First-principles data

- Ba2ErRuO6 in Fm-3m: r2SCAN heat of formation -2.79 eV per atom
- Tl2Cd3PoTe3 in P-3m1: r2SCAN+rVV10 heat of formation -0.37 eV per atom
- Ba2SrSnN in Imma: r2SCAN+rVV10 heat of formation -0.74 eV per atom
- Ti6CuAl in P-6m2: PBE heat of formation -0.12 eV per atom
- Co6Pt2H in P-3m1: r2SCAN heat of formation -0.07 eV per atom
- ilmenite-type NaBiO3: r2SCAN heat of formation -1.28 eV per atom
- LiZnN in F-43m: HSE06 heat of formation -0.30 eV per atom; vs expt.: formation enthalpy = -137 kJ/mol (powder, high-temperature oxide melt drop solution calorimetry)
- TlLuS2 in R-3m: HSE06+D3 heat of formation -1.66 eV per atom
- Li2ZrF6 in P4_2/mnm: r2SCAN heat of formation -3.67 eV per atom
- Li6SiCl2 in Immm: r2SCAN heat of formation -0.90 eV per atom
- MgVO3 in Cmcm: r2SCAN+U heat of formation -2.75 eV per atom
- MnFeGe2 in P2_1: r2SCAN heat of formation 0.02 eV per atom
- Li4Ir3SnC in P3: r2SCAN heat of formation -0.19 eV per atom
- RbFeO(SO4) in Pca21: r2SCAN heat of formation -1.75 eV per atom
- Hf2Ti2SbAs in P4mm: r2SCAN heat of formation -0.77 eV per atom
- RbWF6 in R-3m: PBE heat of formation -2.73 eV per atom; vs expt.: RbWF6 (phase not stated): formation enthalpy = -2236 kJ/mol, or -2.897 eV/atom (single crystal)
- HfIr2Be3 in P6/mmm: PBE heat of formation -0.55 eV per atom
- C3H3O2Br in Cmc2_1: r2SCAN+D4 heat of formation -0.40 eV per atom
- LiCu3S2 in R3m, non-spin-polarized: r2SCAN+rVV10 heat of formation -0.48 eV per atom
- PdSnF6 in I4/m: r2SCAN heat of formation -2.20 eV per atom
- Sr3MoO6 in R-3: PBEsol heat of formation -2.70 eV per atom
- Li5Mn4O10 in C2: r2SCAN+U heat of formation -2.08 eV per atom
- Mo2C in P-3m1: PBE heat of formation -0.07 eV per atom; vs expt.: Mo2C (hexagonal, P63/mmc): formation enthalpy = -11 kcal/mol
- SrCaNb2O6 in R3: PBEsol heat of formation -2.73 eV per atom